Calculated properties

formula; symmetry; method; shear modulus [GPa]; Young's modulus [GPa]; Poisson ratio; density [g/cm³]; hydrostatic bulk modulus [GPa]; universal anisotropy index; experiment
CsO12Te2V3; #173; r²SCAN; 26.4; 66.6; 0.26; 4.68; 44.3; 0.18; -
ScCu4Ga; F-43m; r²SCAN; 63.7; 165; 0.29; 7.52; 134; 0.24; -
Y2Ni3AuGe4 (yttrium nickel gold germanide); #115; r²SCAN; 52.0; 137; 0.32; 8.41; 129; 0.31; -
Y2CrPt4Ge3 (yttrium chromium platinum germanide); #115; r²SCAN; 22.0; 62.6; 0.43; 11.1; 138; 6.4; -
Rb2KRhH6 (rubidium potassium rhodium hydride); #225; r²SCAN; 17.1; 42.2; 0.23; 3.39; 26.4; 0.00; -
Zr6VTe2 (zirconium vanadium telluride); #189; r²SCAN; 50.2; 130; 0.30; 7.21; 107; 0.41; -
Co2AlSi2; P-3m1; r²SCAN; 113; 285; 0.26; 5.55; 195; 0.21; -
As; Cmce; r²SCAN+rVV10; 18.2; 45.9; 0.26; 5.29; 26.4; 5.2; "density = 5.577 g/cm³ (arsenolamprite, calculated from X-ray cell); As (R-3m): Young's modulus = 75.8 GPa, bulk modulus = 59 GPa"
Ca-Cu-Ga compound Ca6CuGa5; #65; r²SCAN; 22.2; 56.6; 0.28; 3.77; 42.3; 3.6; -
alpha-Mn-type Mo5Re24; -; r²SCAN; 95.6; 263; 0.38; 18.7; 360; 0.21; -
LaNbO4 (lanthanum niobium oxide); #141; r²SCAN; 35.3; 96.0; 0.36; 4.96; 114; 3.6; "LaNbO4 (C2/c): bulk modulus = 111 GPa (high-pressure study to 3.3 GPa); LaNbO4 (monoclinic, C2/c): density = 5.906 g/cm³ (powder, X-ray density, XRD unit cell)"
Ca3Pt7Si4 (calcium platinum silicide); #12; r²SCAN; 60.6; 158; 0.31; 11.2; 136; 0.20; -
CSi2V4; #55; r²SCAN; 125; 312; 0.25; 5.28; 205; 0.29; -
Hf-Fe-Al compound Hf2Fe9Al8; #166; r²SCAN; 96.0; 230; 0.19; 6.77; 125; 0.51; -
Pt2AgGe4 (platinum silver germanide); #12; r²SCAN; 18.9; 53.5; 0.41; 10.1; 101; 2.8; -
CoSi4 (cobalt silicide); #152; r²SCAN; 80.6; 201; 0.25; 4.17; 133; 0.16; -
In2SbTe; #123; r²SCAN+rVV10; 29.3; 74.7; 0.28; 6.98; 55.4; 0.68; -
B2Na2O10TeYb2; #14; r²SCAN; 50.5; 132; 0.30; 5.83; 110; 0.51; -
La-Sn compound La5Sn3; #140; r²SCAN; 17.7; 46.9; 0.33; 6.53; 43.8; 1.4; -
ordered ScPt2Ga0.5Al0.5; #38; r²SCAN; 51.7; 140; 0.35; 12.2; 156; 1.2; -
ThP7 (thorium phosphide); #19; r²SCAN; 47.2; 120; 0.27; 4.90; 84.9; 0.43; -
La2SeF4; P42/mnm; r²SCAN; 36.8; 97.7; 0.33; 6.16; 94.5; 1.8; -
Yb2FeC4 (ytterbium iron carbide); #72; r²SCAN; 56.6; 144; 0.27; 8.29; 103; 1.1; -
CaCo2GeN; #63; r²SCAN; 74.5; 186; 0.25; 6.01; 124; 0.19; -
CoRhSb2; P-3m1; r²SCAN; 67.1; 171; 0.27; 9.40; 126; 0.50; -
Ni-Au-Sn compound NiAuSn2; #164; r²SCAN; 40.0; 107; 0.34; 10.5; 110; 0.73; -
Ta-Mn-Pd compound TaMnPd6; #123; r²SCAN; 85.6; 223; 0.30; 12.1; 187; 0.47; -
BF5Sn; #9; r²SCAN+rVV10; 10.2; 26.3; 0.29; 3.81; 17.5; 2.4; -
Fe-Ir compound Fe2Ir; #12; r²SCAN; 92.9; 245; 0.32; 12.9; 225; 1.5; -
Pt2Ge3 (platinum germanide); #11; r²SCAN; 44.9; 120; 0.33; 11.1; 115; 1.9; -
ordered Hg0.5Cd0.5Te; #115; r²SCAN+rVV10; 13.4; 36.5; 0.36; 6.80; 42.9; 1.2; -
Cu2ZnO4 (copper zinc oxide); #88; r²SCAN; 48.3; 132; 0.37; 5.97; 155; 1.0; -